Within r²SCAN, orthorhombic HfSi2N4 in Imma, no. 74 is found to have a lattice constant a of 5.822 Å, a lattice constant b of 5.866 Å and a lattice constant c of 8.182 Å.
tetragonal RhCoAl2 in P4/mmm, no. 123 was studied in r²SCAN, where its lattice constant a equals 2.920 Å and its lattice constant c equals 5.772 Å.
orthorhombic ordered Hf0.5Zr0.5O2 in Pmn21, no. 31 was studied in r²SCAN, where its lattice constant a equals 3.233 Å, its lattice constant b equals 9.688 Å and its lattice constant c equals 4.845 Å.
F substituting for O in Li2CuO2 in Immm (10% F) was studied in GGA-PBE, where its lattice constant a equals 2.941 Å, its lattice constant b equals 3.720 Å, its lattice constant c equals 9.371 Å, its mean distance from the doped site to its 6 nearest neighbours equals 2.060 Å and its change in volume per atom equals 1.746 %.
A tungsten dopant on a tantalum site (WTa) in monoclinic HfTaMoSi6 in P2, no. 3 (on 1 of 4 sublattice sites) was studied in GGA-PBEsol, where its lattice constant a equals 4.735 Å, its lattice constant b equals 6.560 Å, its lattice constant c equals 4.759 Å, its mean distance from the doped site to its 10 nearest neighbours equals 2.676 Å and its change in volume per atom equals -0.600 %.
Within GGA-PBEsol, monoclinic SnGe2Te3 in Cm, no. 8 is found to have a lattice constant a of 14.14 Å, a lattice constant b of 4.247 Å, a lattice constant c of 6.082 Å, a density of 6.468 g/cm³, a mean distance to the nearest neighbour of 2.871 Å and a β of the conventional cell of 114.6 °.
As measured, BaAg2As2 (I4/mmm) has a = 4.603, c = 10.867 Å (single crystal, 295 K, single-crystal and powder X-ray diffraction). BaAg2As2 in I4/mmm was studied in GGA-PBEsol, where its lattice constant a equals 4.492 Å, its lattice constant c equals 11.24 Å, its density equals 7.360 g/cm³, its mean distance to the nearest neighbour equals 2.823 Å and its shortest distance between two atoms equals 2.642 Å.
An yttrium dopant on a tantalum site (YTa) in a sheet of TaSnS4 (on 1 of 6 sublattice sites) was studied in r²SCAN, where its lattice constant a equals 3.622 Å, its lattice constant b equals 6.462 Å, its height between the outermost atoms equals 3.138 Å, its mean distance from the doped site to its 6 nearest neighbours equals 2.723 Å and its change in area per atom equals 1.501 %.
Within GGA-PBEsol, trigonal Zn3S2Se in P3m1, no. 156 is found to have a lattice constant a of 3.851 Å and a lattice constant c of 9.438 Å.
Within GGA-PBEsol, a tantalum dopant on a niobium site (Ta_Nb) in monoclinic VNbAs2Cl2 in P2/m, no. 10 (on 1 of 4 sublattice sites) (remark: doubtful: the cell may not be fully relaxed) is found to have a lattice constant a of 5.909 Å, a lattice constant b of 3.269 Å, a lattice constant c of 6.491 Å, a mean distance from the doped site to its 6 nearest neighbours of 2.537 Å and a change in volume per atom of 0.268 %.
Within GGA-PBEsol, rhombohedral ordered Ga0.75Al0.25Sb in R3m, no. 160 is found to have a lattice constant a of 4.335 Å and a lattice constant c of 42.39 Å.
Within GGA-PBEsol, a thin (10-10)-oriented layer of Ta2WN3 (film thickness ~9 Å, plane indexed on the ordered lattice) is found to have a lattice constant a of 2.884 Å, a lattice constant b of 5.155 Å, a mean distance to the nearest neighbour of 2.013 Å and a height between the outermost atoms of 7.923 Å.
orthorhombic Ni2PI in Pmn21, no. 31 was studied in GGA-PBE, where its lattice constant a equals 3.493 Å, its lattice constant b equals 6.847 Å, its lattice constant c equals 6.236 Å, its density equals 6.129 g/cm³, its mean distance to the nearest neighbour equals 2.308 Å and its shortest distance between two atoms equals 2.206 Å.
A zirconium dopant on a lanthanum site (ZrLa) in tetragonal LaYCu2Sb4 in P4mm, no. 99 (on 1 of 4 sublattice sites) was studied in GGA-PBEsol, where its lattice constant a equals 4.275 Å, its lattice constant c equals 9.816 Å, its mean distance from the doped site to its 12 nearest neighbours equals 3.202 Å and its change in volume per atom equals -2.304 %.
Within GGA-PBEsol, CaInAs in R3m is found to have a lattice constant a of 4.111 Å, a lattice constant c of 16.38 Å, a density of 4.775 g/cm³, a mean distance to the nearest neighbour of 2.832 Å and a mean distance from As to its 7 nearest neighbours of 2.981 Å.
Zr substituting for Mo in beta-MoSi2 in P6222 (1 in 9) was studied in r²SCAN, where its lattice constant a equals 4.650 Å, its lattice constant c equals 6.554 Å, its mean distance from the doped site to its 10 nearest neighbours equals 2.680 Å and its change in volume per atom equals 2.406 %.
Within GGA-PBE, GaAl2P2As in P1 is found to have a lattice constant a of 3.938 Å, a lattice constant b of 6.472 Å and a lattice constant c of 10.42 Å.
A carbon dopant on a nitrogen site (CN) in cubic gallium mononitride (on 1 of 16 sublattice sites) was studied in r²SCAN, where its lattice constant a equals 4.509 Å, its mean distance from the doped site to its 4 nearest neighbours equals 1.953 Å and its change in volume per atom equals 0.719 %.
CuAl5S8 thiospinel was studied in GGA-PBE, where its lattice constant a equals 10.02 Å.
Within r²SCAN, an indium dopant on a platinum site (InPt) in orthorhombic SnPtSe4 in Imma, no. 74 (on 1 of 4 sublattice sites) is found to have a lattice constant a of 7.476 Å, a lattice constant b of 7.757 Å, a lattice constant c of 10.76 Å, a mean distance from the doped site to its 6 nearest neighbours of 2.761 Å and a change in volume per atom of 1.487 %.
Within GGA-PBEsol, a cadmium substitutional (CdNi) in face-centered cubic nickel (on 1 of 27 sublattice sites) is found to have a lattice constant a of 3.496 Å, a mean distance from the doped site to its 12 nearest neighbours of 2.529 Å and a change in volume per atom of 2.780 %.
In experiments on VSe2 (P-3m1), a = 3.358, c = 6.101 Å (1T polytype, 300 K, powder X-ray diffraction). VSe2 in P-3m1 was studied in PBE+D3(BJ), where its lattice constant a equals 3.298 Å and its lattice constant c equals 5.978 Å.
In the lab, Sc3InC (Pm-3m) shows a = 4.54 Å (powder). Within GGA-PBE, antiperovskite Sc3InC in Pm-3m, no. 221 is found to have a lattice constant a of 4.553 Å, a density of 4.604 g/cm³, a mean distance to the nearest neighbour of 2.465 Å and a mean distance from C to its 6 nearest neighbours of 2.276 Å.
Within PBE+D3(BJ), Pt2SSe3 in P3m1 is found to have a lattice constant a of 3.724 Å, a lattice constant c of 9.513 Å, a density of 9.579 g/cm³, a mean distance to the nearest neighbour of 2.490 Å and a mean distance from Se to its 3 nearest neighbours of 2.512 Å.